DFT results

HSE06@PBE run on In3AgNa2S6 (C2/m) finished: computed smallest direct gap = 1.882 eV
PBE+D3(BJ) run on Sn3S2Se4 (C2/m) finished: computed smallest direct gap = 0.804 eV
HSEsol run on AlIn2As3(100) surface (I-4m2), d_slab = 8.4 Å finished: computed smallest direct gap = 1.715 eV
r²SCAN run on InSb-I(110) surface, d_slab = 4.7 Å finished: computed smallest direct gap = 1.589 eV [lab value: bulk InSb (zincblende, F-43m): band gap = 0.17 eV (300 K)]
GGA-PBE run on Cs2O (R-3m) finished: computed smallest direct gap = 1.033 eV [lab value: smallest direct gap = 2.2 eV (powder, 4.2 K, optical absorption)]
HSE run on TiGeO4 (P21/c), (001) surface, 9.8 Å film finished: computed smallest direct gap = 3.743 eV
r²SCAN run on In2AlP3 (Cc), (010) surface, 10.5 Å film finished: computed smallest direct gap = 1.867 eV
HSE06@PBE run on ordered Al0.5Ga0.5As(010) surface (Cm), d_slab = 6.0 Å finished: computed smallest direct gap = 1.997 eV